1. CuMnSb [I-4m2]: rev-vdW-DF2 maximum local spin moment 3.871 μB [experiment: CuMnSb (cubic half-Heusler, F-43m): ordered moment 3.9 μB (for Mn)]
2. AgMnSi<sub>2</sub>O<sub>6</sub> [C2/c]: r2SCAN maximum local spin moment 3.820 μB
3. H4FeO2Cl2 [C2/m]: HSE03 maximum local spin moment 3.655 μB
4. LiFeS<sub>2</sub> [C2/m]: MS2 maximum local spin moment 0.897 μB
5. VNiAs [Pnma]: PBE maximum local spin moment 0.000 μB
6. Ca<sub>4</sub>Mn<sub>6</sub>MoO<sub>16</sub> [Fmm2]: r2SCAN maximum local spin moment 3.540 μB
7. RbFeS2O8 [P-3m1]: PBE+U maximum local spin moment 4.370 μB
8. Mn2ZrTiO6 [R3], +2.4% biaxial strain in the (0001) plane: LDA+U (remark: not the ground state) maximum local spin moment 4.592 μB
9. Na<sub>2</sub>Mn<sub>5</sub>O<sub>10</sub> [P-1]: r2SCAN maximum local spin moment 3.750 μB
10. Ti<sub>2</sub>VNb<sub>6</sub>O<sub>21</sub> [Cm]: r2SCAN maximum local spin moment 1.010 μB
11. Cs<sub>2</sub>NaFe<sub>3</sub>F<sub>12</sub> [C2/m]: r2SCAN maximum local spin moment 4.280 μB
12. MnI<sub>2</sub> [C2/m], +3.6% strain along the [010] axis, no transverse cell relaxation: rev-vdW-DF2 maximum local spin moment 4.314 μB, E<sub>strain</sub> 5.973 meV atom⁻¹, uniaxial stress (tension positive) 1.587 GPa [experiment: unstrained MnI2 (hexagonal, P-3m1): ordered moment 4.6 μB (for Mn, neutron diffraction)]